DFT results

1. PrRu4P12 (space group Im-3): optB88-vdW formation energy from the elements -0.66 eV/atom
2. antiperovskite MgNi3C: revPBE+D3 a-axis lattice constant 3.762 angstrom; vs experimental value: a = 3.806 Å (cubic antiperovskite, powder)
3. hexagonal WC (space group P-6m2): LDA polycrystalline shear modulus G 304 GPa, orientation-averaged Young's modulus 735 GPa, ν (polycrystalline) 0.211, C11 758 GPa, C12 257 GPa, C13 197 GPa; vs experimental value: shear modulus 270 GPa (298 K), Young's modulus 720 GPa (298 K), Poisson's ratio 0.23 (α-WC), C11 720 GPa (single crystal), C12 254 GPa (single crystal), C13 267 GPa (single crystal)
4. anatase TiO2: PBEsol, harmonic, on the crystal relaxed again in that (remark: without LO-TO splitting) ω_max(Γ) 618 cm^-1; vs experimental value: highest zone-centre phonon 639 cm⁻¹ (anatase, powder, Raman)
5. 2H-WSe2 (space group P63/mmc): optB88-vdW cell volume per atom 21.2 Å³ per atom; vs experimental value: volume 20.15 Å³/atom (diffraction)
6. SbSeI (space group Pnma): HSE06 calculated VBM–CBM gap 2.07 eV; vs experimental value: band gap 1.7 eV (single crystal, indirect)
7. BaV2O6·H2O (space group P212121), at the r2SCAN geometry: HSE06 with spin-orbit coupling calculated VBM–CBM gap 4.73 eV
8. CaI2 (space group P-3m1): r²SCAN0 calculated VBM–CBM gap 5.79 eV; vs experimental value: band gap 6.0 eV